Simulation summary

Q: What does PBEsol give for defect chalcopyrite CdGa2Te4?
A: The elastic stiffness c33 is 47.32 GPa, the elastic stiffness c44 is 25.33 GPa, the Hill-averaged Poisson ratio is 0.260, the longitudinal sound speed in the polycrystalline material is 3.059 km s⁻¹, the isotropic aggregate VS is 1.742 km s⁻¹ and the Debye temperature from elastic constants is 182.7 K.

Task: estimate the PBEsol result for CMoN2Nb2 [P3m1, No. 156].
Answer: elastic stiffness c33 805.2 GPa, elastic stiffness c44 236.2 GPa, Drude plasma energy ħω_p averaged over directions 2.370 eV, basal-plane Drude plasma energy ħω_p 2.675 eV, ωp ∥ c 1.594 eV and direction-averaged ρλ 28.23 10⁻¹⁶ Ω m²

Task: estimate the PBEsol result for wurtzite MgS.
Answer: elastic stiffness c33 77.24 GPa, elastic stiffness c44 17.68 GPa, Hill-averaged Poisson ratio 0.360, longitudinal sound speed in the polycrystalline material 6.256 km s⁻¹, isotropic aggregate VS 2.926 km s⁻¹ and Debye temperature from elastic constants 347.3 K

Q: What does PBEsol give for ClNSr2 [R-3m, No. 166]?
A: The elastic stiffness c33 is 92.74 GPa, the elastic stiffness c44 is 30.17 GPa, the Hill-averaged Poisson ratio is 0.249, the longitudinal sound speed in the polycrystalline material is 4.810 km s⁻¹, the isotropic aggregate VS is 2.780 km s⁻¹ and the Debye temperature from elastic constants is 325.7 K.

Q: What does PBEsol give for Zn2SSe [P3m1] (-1% biaxial strain in the (0001) plane)?
A: The elastic stiffness c33 is 143.9 GPa, the elastic stiffness c44 is 24.94 GPa, the elastic strain energy is 2.432 meV per atom, the average of the two in-plane principal stresses (tension taken as positive) is -1.495 GPa, the Hill-averaged Poisson ratio is 0.322 and the longitudinal sound speed in the polycrystalline material is 4.877 km s⁻¹.

Q: What does PBEsol give for InBNAs [R3m]?
A: The elastic stiffness c33 is 293.5 GPa, the elastic stiffness c44 is 44.58 GPa, the Hill-averaged Poisson ratio is 0.269, the longitudinal sound speed in the polycrystalline material is 5.896 km s⁻¹, the isotropic aggregate VS is 3.312 km s⁻¹ and the Debye temperature from elastic constants is 446.8 K.

Task: estimate the PBEsol result for CMoTi [I4_1md, No. 109].
Answer: elastic stiffness c33 290.4 GPa, elastic stiffness c44 98.78 GPa, Drude plasma energy ħω_p averaged over directions 3.011 eV, basal-plane Drude plasma energy ħω_p 3.274 eV, ωp ∥ c 2.400 eV and direction-averaged ρλ 13.75 10⁻¹⁶ Ω m²

Q: What does PBEsol give for HfNb3N4 [P-6m2]?
A: The elastic stiffness c33 is 652.6 GPa, the elastic stiffness c44 is 179.1 GPa, the Hill-averaged Poisson ratio is 0.245, the longitudinal sound speed in the polycrystalline material is 7.677 km s⁻¹, the isotropic aggregate VS is 4.464 km s⁻¹ and the Debye temperature from elastic constants is 670.0 K.

Task: estimate the PBEsol result for matlockite-type BaFCl [P4/nmm] (at 3 GPa).
Answer: elastic stiffness c33 86.18 GPa, elastic stiffness c44 22.14 GPa, Hill-averaged Poisson ratio 0.334, longitudinal sound speed in the polycrystalline material 4.351 km s⁻¹, isotropic aggregate VS 2.172 km s⁻¹ and Debye temperature from elastic constants 260.7 K
In the lab, BaFCl (P4/nmm) at ambient pressure shows a C33 of 65.6 GPa (sound velocities) and a C44 of 20.4 GPa (sound velocities).

Task: estimate the PBEsol result for MoSi3C4 [P3m1].
Answer: elastic stiffness c33 512.2 GPa, elastic stiffness c44 108.3 GPa, Hill-averaged Poisson ratio 0.238, longitudinal sound speed in the polycrystalline material 9.770 km s⁻¹, isotropic aggregate VS 5.730 km s⁻¹ and Debye temperature from elastic constants 852.5 K

Task: estimate the PBEsol result for ordered Cd0.5Zn0.5S [P3m1, No. 156].
Answer: elastic stiffness c33 127.1 GPa, elastic stiffness c44 19.83 GPa, Hill-averaged Poisson ratio 0.345, longitudinal sound speed in the polycrystalline material 4.631 km s⁻¹, isotropic aggregate VS 2.250 km s⁻¹ and Debye temperature from elastic constants 268.9 K

Task: estimate the PBEsol result for anatase O2Ti.
Answer: elastic stiffness c33 192.1 GPa, elastic stiffness c44 45.28 GPa, Hill-averaged Poisson ratio 0.364, longitudinal sound speed in the polycrystalline material 8.274 km s⁻¹, isotropic aggregate VS 3.830 km s⁻¹ and Debye temperature from elastic constants 571.5 K
Measurements on O2Ti (phase not stated) find a Poisson's ratio of 0.28 (polycrystal, 298 K) and a Debye temperature of 760 K (calorimetric, low-temperature limit). Measurements on O2Ti (rutile, P42/mnm) find a longitudinal speed of sound of 9.2 km/s (polycrystal) and a transverse speed of sound of 5.04 km/s (isotropic polycrystalline average).